According to PBEsol, rubidium technetium fluoride (RbTcF6) in Fm-3m, No. 225 (remark: without LO-TO splitting) has a highest optical phonon frequency at Γ of 660 cm-1.

According to PET-OMAD-S (machine-learned potential), stannite Cu2CdSiTe4 in I-42m (+1.5% biaxial strain in the (001) plane) (remark: without LO-TO splitting) has a highest optical phonon frequency at Γ of 340 cm-1.

At the PBEsol level, Li2Sc2STe3 in C2 (on the lattice of Li2In2STe3) (remark: without LO-TO splitting) shows a highest optical phonon frequency at Γ of 333 cm-1.

At the PET-OMat-S+D3(BJ) (machine-learned potential) level, lithium iodide in P-3m1, No. 164 (uniaxial [1-100] strain of +1%) (remark: without LO-TO splitting) shows a highest optical phonon frequency at Γ of 308 cm-1. When LiI (Fm-3m) is measured, the highest zone-centre phonon is 144 cm⁻¹ (film, far-infrared transmission).

At the PBEsol level, CdMg3ZnS2Te3 in Cm, No. 8 (-2.4% (001) biaxial strain) (remark: without LO-TO splitting) shows a highest optical phonon frequency at Γ of 354 cm-1.

According to PET-OMAD-S (machine-learned potential), LiAgAl2Te4 in I-4 (remark: without LO-TO splitting) has a highest optical phonon frequency at Γ of 332 cm-1.

According to PBEsol, indium gallium zinc oxide in R3m, No. 160 (uniaxial [0001] strain of +1%) (remark: without LO-TO splitting) has a highest optical phonon frequency at Γ of 616 cm-1.

At the HSE06 level, TiNb5 intermetallic in C2/m, No. 12 (remark: without LO-TO splitting) shows a highest optical phonon frequency at Γ of 207 cm-1.

According to CHGNet 0.3.0+D3(BJ) (machine-learned potential), Cs2KMoBrF5 in I4mm (remark: without LO-TO splitting) has a highest optical phonon frequency at Γ of 507 cm-1.

According to rVV10, 1T-titanium(IV) telluride in P-3m1, No. 164 (under +3% shear between [1-100] and [11-20]) (remark: without LO-TO splitting) has a highest optical phonon frequency at Γ of 251 cm-1.

At the PET-OMat-S (machine-learned potential) level, Nb2RuNi intermetallic in P4/mmm, No. 123 (using the W2RuNi cell parameters) (remark: without LO-TO splitting) shows a highest optical phonon frequency at Γ of 300 cm-1.

According to PBEsol0, barium hafnium lead oxide (BaHfPb2O6) in P4mm, No. 99 (remark: without LO-TO splitting) has a highest optical phonon frequency at Γ of 737 cm-1.

At the r2SCAN level, Sb2Te5 in Fdd2 (remark: without LO-TO splitting) shows a highest optical phonon frequency at Γ of 187 cm-1.

According to r2SCAN, calcium copper ruthenium germanide (CaCuRuGe2) in I-4m2, No. 119 (remark: without LO-TO splitting) has a highest optical phonon frequency at Γ of 255 cm-1.

At the HSE06 level, NbTaV intermetallic in Imma, No. 74 (under +4.5% shear between [100] and [001]) (remark: without LO-TO splitting) shows a highest optical phonon frequency at Γ of 318 cm-1.

According to r2SCAN, C15 TaCr2 (+0.75% (111) biaxial strain) (remark: without LO-TO splitting) has a highest optical phonon frequency at Γ of 411 cm-1.

According to PBEsol, Hg2GeSiAs4 in I-4 (+2% uniaxial strain along [001], other dimensions held) (remark: without LO-TO splitting) has a highest optical phonon frequency at Γ of 351 cm-1.

According to HSE06, copper gallium iodide (CuGaI4) in I-4, No. 82 (pressurized to 1 GPa) (remark: without LO-TO splitting) has a highest optical phonon frequency at Γ of 220 cm-1.

At the PBEsol level, ZnGa3Ge4 in Imm2 (remark: without LO-TO splitting) shows a highest optical phonon frequency at Γ of 180 cm-1.

At the PET-OMat-S (machine-learned potential) level, Li2InBS4 in I-4, No. 82 (remark: without LO-TO splitting) shows a highest optical phonon frequency at Γ of 604 cm-1.

According to PBEsol, barium hafnium vanadium oxide (BaHfV2O8) in P-3m1, No. 164 ((10-10) biaxial strain, ε∥ = +2%, ε⊥ = 0) (remark: without LO-TO splitting) has a highest optical phonon frequency at Γ of 958 cm-1.

According to PET-MAD-S 1.6+D3(BJ) (machine-learned potential), yttrium scandium fluoride (YScF6) in Fm-3m, No. 225 (remark: without LO-TO splitting) has a highest optical phonon frequency at Γ of 624 cm-1.

According to PBEsol, Fe5In intermetallic in P-3m1, No. 164 (remark: without LO-TO splitting) has a highest optical phonon frequency at Γ of 300 cm-1.

According to HSE06, Au2AgPdIn2 in C2 (remark: doubtful: the cells may differ in a second way, such as a distortion that only some of them made, so their differences needn't come from the stated change; without LO-TO splitting) has a highest optical phonon frequency at Γ of 154 cm-1.

At the PBEsol level, ordered AlAs0.75Sb0.25 in Pmm2, No. 25 (+0.5% (001) biaxial strain) (remark: without LO-TO splitting) shows a highest optical phonon frequency at Γ of 367 cm-1.

At the LDA level, Ca2PdO4 in Cmmm (remark: without LO-TO splitting) shows a highest optical phonon frequency at Γ of 549 cm-1.

According to rVV10, AsSeCl in P21/m (remark: without LO-TO splitting) has a highest optical phonon frequency at Γ of 251 cm-1.

According to PET-OMAD-S (machine-learned potential), Ta2GaB in R3m (remark: without LO-TO splitting) has a highest optical phonon frequency at Γ of 708 cm-1.

At the LDA level, Mg5Y intermetallic in Cmmm, No. 65 (under +3.6% shear between [001] and [100]) (remark: without LO-TO splitting) shows a highest optical phonon frequency at Γ of 250 cm-1.

According to HSE06, Pd2Cu3In3 intermetallic in P-62m, No. 189 (remark: without LO-TO splitting) has a highest optical phonon frequency at Γ of 194 cm-1.

According to r2SCAN, CdMgSSe in P-4m2, No. 115 (remark: without LO-TO splitting) has a highest optical phonon frequency at Γ of 353 cm-1.

At the PBEsol level, Mg2STe in P3m1 (remark: without LO-TO splitting) shows a highest optical phonon frequency at Γ of 344 cm-1.